Simulation summary

PBEsol predicts that sodium yttrium indium bromide (NaYIn2Br6) (R3) (under +5.4% shear between [0001] and [11-20]) (remark: without LO-TO splitting) has a highest phonon wavenumber at q = 0 (without LO–TO splitting) of 192 cm^-1. r2SCAN gives ReRh2 intermetallic (Cmcm) ((010) plane strained biaxially by +2%, remaining dimensions unchanged) (remark: without LO-TO splitting) a highest phonon wavenumber at q = 0 (without LO–TO splitting) of 230 cm^-1. PET-OMAD-S+D3(BJ) (machine-learned potential) gives KNaZn2Sb2 (P-3m1) (remark: without LO-TO splitting) a highest phonon wavenumber at q = 0 (without LO–TO splitting) of 224 cm^-1. r2SCAN+rVV10 gives Sn3GeSe4 (Pm) (-2.25% uniaxial strain along [010], other dimensions held) (remark: without LO-TO splitting) a highest phonon wavenumber at q = 0 (without LO–TO splitting) of 212 cm^-1. PBEsol gives ScAl2CNO (R-3m) (uniaxial ε_[11-20] = +3%, ε⊥ = 0) (remark: without LO-TO splitting) a highest phonon wavenumber at q = 0 (without LO–TO splitting) of 731 cm^-1. PBEsol gives Nb2CuCS2 (P3m1) (remark: without LO-TO splitting) a highest phonon wavenumber at q = 0 (without LO–TO splitting) of 642 cm^-1. optPBE-vdW gives yttrium hypocarbide electride (remark: without LO-TO splitting) a highest phonon wavenumber at q = 0 (without LO–TO splitting) of 381 cm^-1. PBEsol gives famatinite-type In0.25Ga0.75N (remark: without LO-TO splitting) a highest phonon wavenumber at q = 0 (without LO–TO splitting) of 648 cm^-1. PBEsol gives LaAu2ZnGa intermetallic (I-4m2) (remark: without LO-TO splitting) a highest phonon wavenumber at q = 0 (without LO–TO splitting) of 182 cm^-1. MACE-MPA-0 (machine-learned potential) gives Ta6AlSn intermetallic (Pm-3) (remark: without LO-TO splitting) a highest phonon wavenumber at q = 0 (without LO–TO splitting) of 152 cm^-1. r2SCAN predicts that GdVO4 (P2/c) (on the lattice of GdTaO4) (remark: without LO-TO splitting) has a highest phonon wavenumber at q = 0 (without LO–TO splitting) of 824 cm^-1. Experiment gives unstrained GdVO4 (I41/a) a highest zone-centre phonon of 830 cm⁻¹ (Raman). LDA gives L12 VRh3 (uniaxial ε_[001] = +2.4%, ε⊥ = 0) (remark: without LO-TO splitting) a highest phonon wavenumber at q = 0 (without LO–TO splitting) of 231 cm^-1. PBEsol predicts that AuRhS2 (R-3m) (remark: without LO-TO splitting) has a highest phonon wavenumber at q = 0 (without LO–TO splitting) of 444 cm^-1. PBEsol0 predicts that rhombohedral tetraaluminium tricarbide (under +3.6% shear between [0001] and [11-20]) (remark: without LO-TO splitting) has a highest phonon wavenumber at q = 0 (without LO–TO splitting) of 900 cm^-1. Measurements on Al4C3 (R-3m) find a highest zone-centre phonon of 864 cm⁻¹ (the highest of six Raman-active modes, at room temperature, by Raman spectroscopy, on a powder). LDA predicts that ordered Sn1.5Si1.5Pb (Amm2) (remark: without LO-TO splitting) has a highest phonon wavenumber at q = 0 (without LO–TO splitting) of 397 cm^-1. r2SCAN predicts that HfGa2 intermetallic (Cmcm) (remark: without LO-TO splitting) has a highest phonon wavenumber at q = 0 (without LO–TO splitting) of 229 cm^-1.